r²SCAN+rVV10 run on C4 O4 Pb1 (I4/mcm) finished: volume = 12.4 Å³ per atom
DFT-r2SCAN run on Li6 Po1 Tl1 (R3̄m) finished: volume = 19.4 Å³ per atom
DFT-r2SCAN run on Ag3 La3 Lu4 Pd2 (P4/mmm) finished: volume = 24.4 Å³ per atom
DFT-r2SCAN run on B4 Sb1 Ti3 (P6̄m2) finished: volume = 11.1 Å³ per atom
r²SCAN+rVV10 run on Li1 O5 Si1 Ta1 (P2₁/c) finished: volume = 11.8 Å³ per atom; vs measured: volume 11.91 Å³/atom (diffraction)
DFT-r2SCAN run on C3 Gd2 Mo2 (C2/m) finished: volume = 15.1 Å³ per atom; vs measured: volume 15.07 Å³/atom (293 K, diffraction)
DFT-r2SCAN run on Al1 B2 O6 Rh1 (R3̄) finished: volume = 8.5 Å³ per atom
DFT-r2SCAN run on orthorhombic PdGe finished: volume = 16.1 Å³ per atom; vs measured: volume 15.75 Å³/atom (diffraction)
DFT-HSE06 run on Rb2GeCl2F4 (I4/mmm) finished: volume = 21.9 Å³ per atom
DFT-r2SCAN run on Cu4 Se4 Sr1 (R3̄m) finished: volume = 22.1 Å³ per atom
r²SCAN+rVV10 run on Cs6 Pb8 Tl1 (R3̄) finished: volume = 48.4 Å³ per atom
DFT-HSE06 run on orthorhombic inverse perovskite Ca₃GeO (Pnma) finished: volume = 21.0 Å³ per atom; vs measured: volume 21.12 Å³/atom (diffraction)
DFT-r2SCAN run on B1 Be1 C2 Sc2 (Imm2) finished: volume = 9.5 Å³ per atom
DFT-PBE run on Ir1 Mg2 Rh1 (Imm2) finished: volume = 15.6 Å³ per atom
DFT-r2SCAN run on Au2 Be2 Si1 (I4/mmm) finished: volume = 14.2 Å³ per atom
DFT-r2SCAN run on Ca3 H1 In1 (Pm3̄m) finished: volume = 24.6 Å³ per atom
DFT-r2SCAN run on Cu1 In1 Pt2 (P4/mmm) finished: volume = 15.3 Å³ per atom
DFT-HSE06 run on F6 Li2 Sn1 (P3̄1m) finished: volume = 10.9 Å³ per atom
r²SCAN+rVV10 run on Bi1 Br1 I2 (C2/m) finished: volume = 41.0 Å³ per atom
r²SCAN+rVV10 run on Pd1 Te2 Y2 (P4̄m2) finished: volume = 25.7 Å³ per atom
r²SCAN+rVV10 run on PbBr2 (C2/m) finished: volume = 32.3 Å³ per atom; vs measured: PbBr2 (Pnma): volume 30.32 Å³/atom (diffraction)
DFT-r2SCAN run on Ge1 Li2 Se3 (Cmc2₁) finished: volume = 23.9 Å³ per atom
DFT-r2SCAN run on Ba2 Pd1 (I4/mmm) finished: volume = 40.4 Å³ per atom
r²SCAN+rVV10 run on F4 Nb1 O1 Tl1 (Ama2) finished: volume = 15.7 Å³ per atom
r²SCAN+rVV10 run on ordered NaIn₀.₅Al₀.₅Te₂ (I4̄) finished: volume = 35.0 Å³ per atom
DFT-r2SCAN run on Rh2 Si2 Sr1 (I4/mmm) finished: volume = 18.0 Å³ per atom
optB86b-vdW run on Br4 Cl4 Na1 Nb1 (P1), treated as non-magnetic finished: volume = 28.1 Å³ per atom
DFT-r2SCAN run on P3 Y1 Zn3 (R3m) finished: volume = 19.3 Å³ per atom
DFT-r2SCAN run on F5 K1 Zn2 (Cmmm) finished: volume = 12.8 Å³ per atom
DFT-r2SCAN run on Ca1 Cd1 Tl1 Y1 (F4̄3m) finished: volume = 27.1 Å³ per atom
DFT-r2SCAN run on dolomite CaMg(CO₃)₂ finished: volume = 10.6 Å³ per atom; vs measured: volume 10.65 Å³/atom (diffraction)
r²SCAN+rVV10 run on Al2 S3 (R3̄c) finished: volume = 17.1 Å³ per atom